First-principles data

Q: What does MACE-MPA-0 (machine-learned potential) give for Al2BiSbO8 (Cmmm)?
A: The compression modulus is 188 GPa.

Q: What does HSE give for NiZrF6 (Fm-3m) ((001) biaxial strain, ε_∥ = +1.5%, ε_⊥ = 0)?
A: The mean nearest-neighbour distance is 2.012 Å, the shortest Zr–X distance (X in the first shell) is 2.010 Å and the longest Zr–X distance (X = first-shell neighbor) is 2.020 Å.

Q: What does MACE-MPA-0 (machine-learned potential) give for BaAg2MoS4 (I222) (remark: not the ground state; doubtful: it relaxed to a cell whose proportions differ from the given one's by over 8%)?
A: The softest optical mode frequency at q = 0 (negative if unstable) is -44.75 cm⁻¹.

Q: What does SevenNet-0 (machine-learned potential) give for ordered Ga0.4Al0.6 (R-3m)?
A: The cell volume per atom is 17 A^3/atom.

Task: estimate the LMBJ result for CsPbCO3F (P-6m2).
Answer: calculated E_gap 5.4 eV
Experiment gives it an optical gap of 4.15 eV (at an unstated temperature, by UV-visible diffuse reflectance).

Q: What does MS0 give for NaLaTe2 (R-3m)?
A: The harmonic average of the effective mass of holes over crystal directions is 0.889 m_0.

Q: What does r²SCAN give for Ga2AlN2As (Cm) (at the lattice parameters of Ga2AlN2P)?
A: The N(E) within ~0.2 eV of E_F is 0.030 states/eV per atom.

Task: estimate the r²SCAN result for Ba3NiO4 (I4/mmm) (remark: doubtful).
Answer: electron effective mass 0.77 m_0

Task: estimate the HSE06+BSE result for BiAlO3 (Cm).
Answer: index of refraction n at a wavelength of 589 nm accounting for electron-hole attraction 2.415

Q: What does LDA give for Cd2GeSe4 (I-42m) (+2.4% biaxial strain in the (001) plane)?
A: The cell volume per atom is 27 A^3/atom.

Task: estimate the TASK result for MgZnLa4N4 (Cmmm).
Answer: calculated E_gap 0.0 eV

Q: What does HSE give for Al2SSe2 (C2/m)?
A: The calculated minimum direct band gap is 2.041 eV.

Task: estimate the rVV10 result for HfTi2S5Se (P3m1).
Answer: ΔE_f -1.5 eV/atom

Task: estimate the r²SCAN result for ordered Ag2SnSe0.5S1.5Te (P1).
Answer: cell volume per atom 28 A^3/atom

Task: estimate the GGA-PBEsol result for Sr2PtCuAs2 (P-6m2).
Answer: elastic stiffness coefficient c33 92.08 GPa, elastic stiffness coefficient c44 33.05 GPa, directionally averaged bare plasma frequency 3.574 eV, ω_p (basal plane) 4.348 eV, intraband plasma energy for polarisation parallel to the c axis 0.716 eV and orientation-averaged ρλ product 26.23 10⁻¹⁶ Ω m²

Task: estimate the mBEEF result for K2NaInI4 (P2/m) (uniaxial strain ∥ [010]: +1.5%).
Answer: cell volume per atom 43 A^3/atom

Q: What does HSE give for TiGeO4 (Cmmm) (+1.5% strain along [001], no Poisson relaxation)?
A: The calculated E_gap is 2.8 eV.

Q: What does PET-OMat-S (machine-learned potential) give for ordered Ta0.25Nb0.75Mo (Pmmm) (+1.6% strain along [010], no Poisson relaxation) (remark: without LO-TO splitting)?
A: The highest-frequency Γ mode without LO–TO splitting is 241 cm⁻¹.

Task: estimate the GGA-PBEsol result for Ti6TaMoGe4 (C2/m).
Answer: longitudinal sound velocity v_l (polycrystalline) 5.620 km/s, isotropic aggregate V_S 2.921 km/s and θ_D^el 391.4 K

Q: What does r2SCAN+SOC give for SrLa2InN (P4/mmm)?
A: The N(E) within ~0.2 eV of E_F is 0.482 states/eV per atom.

Q: What does MACE-MPA-0 (machine-learned potential) give for NiAs-type NbS ((10-10) biaxial strain, ε_∥ = +3%, ε_⊥ = 0) (remark: without LO-TO splitting)?
A: The highest-frequency Γ mode without LO–TO splitting is 313 cm⁻¹.

Task: estimate the r2SCAN+rVV10 result for Pb6HgS6Se (R3m).
Answer: calculated E_gap 1.0 eV

Q: What does rVV10 give for Eu4AgAs (Cmmm)?
A: The isotropic aggregate V_S is 1.556 km/s and the θ_D^el is 163.4 K.

Q: What does MN15-L give for YRu2GaSi (I4mm)?
A: The N(E) within ~0.2 eV of E_F is 0.378 states/eV per atom.